Simulation summary

r2SCAN meta-GGA predicts that Sr2HfSnO6 [P4/mmm] (at 5 GPa) has a mean electron effective mass of 0.34 electron masses. DFT (PBEsol) gives D022 VNi3 [I4/mmm] (at 8 GPa) a density of states within about 0.2 eV of the Fermi level of 0.660 states/eV per atom and a mean Fermi velocity of 2.729 10⁵ m/s. DFT (PBEsol) predicts that monoclinic LuScSi2O7 [C2] has a shear modulus (Hill average) of 68.07 GPa, a Young's modulus (Hill average) of 178.4 GPa and a hole mass (harmonic mean over directions) of 2.529 m_e. DFT (PBE) predicts that cubic CdZnIn4O8 [F-43m] (remark: doubtful: it includes the strain energy of another functional's geometry) has a formation energy of -1.4 eV per atom. r2SCAN meta-GGA gives rhombohedral TaV6N7 [R-3] a formation energy of -1.2 eV per atom. SevenNet-l3i5 (machine-learned potential) predicts that murashkoite (iron monophosphide) (biaxially strained by +3% in the (010) plane, cell otherwise fixed) has an energy relative to the unstrained cell of 30.58 meV/atom and a mean in-plane stress, positive in tension of 13.48 GPa. DFT (PBEsol) predicts that KNbO3 [Pm-3m] has a formation energy of -2.6 eV per atom. In experiments on KNbO3 (orthorhombic perovskite, Amm2), the formation enthalpy is -1336 kJ/mol (powder, 298 K, oxide melt solution calorimetry with thermochemical cycle). PET-OMat-S (machine-learned potential) predicts that tetragonal PtCuAl2 [P4/mmm] has a bulk modulus of 145 GPa. DFT (PBEsol) gives rhombohedral CdSb2TiS6 [R3] a volume of 22 Å³ per atom. PET-OMat-S (machine-learned potential) predicts that hexagonal CsLaTi2S6 [P-6m2] (external pressure of 3 GPa) has a volume of 21 Å³ per atom. DFT (PBEsol) gives orthorhombic InAlP2 [Pmn21] a static dielectric constant of 12. DFT-LDA gives monoclinic In4Al2N4AsP [Cm] (uniaxially strained by +3% along [010]) a volume of 17 Å³ per atom. r²SCAN+rVV10 predicts that an isolated sheet of MoW3S2Se6 (in-plane strain: +2%, biaxial) has a mean electron effective mass of 0.34 electron masses. DFT (PBE) predicts that B1 yttrium nitride (uniaxially strained by +1.6% along [110], zero transverse strain) has a lowest optical phonon at the zone centre (negative if imaginary) of 141.3 cm⁻¹. DFT (PBE) predicts that monoclinic IrCoNi2Si4 [Pm] has a formation energy of -0.5 eV per atom. DFT (PBEsol) gives cubic barium titanate [Pm-3m] a lowest optical phonon at the zone centre (negative if imaginary) of -197.6 cm⁻¹, a mean electronic relative permittivity of 6.796, a long-wavelength refractive index (mean over directions) of 2.607 and a birefringence (extraordinary less ordinary index) of 0.000. When it is measured, the refractive index is 2.4 (cubic, single crystal, approximate, above Curie point, interferometry). When BaTiO3 (P4mm) is measured, the electronic permittivity is 5.4. When BaTiO3 (tetragonal, P4mm) is measured, the size of the birefringence is 0.072 (single crystal, at 546.1 nm).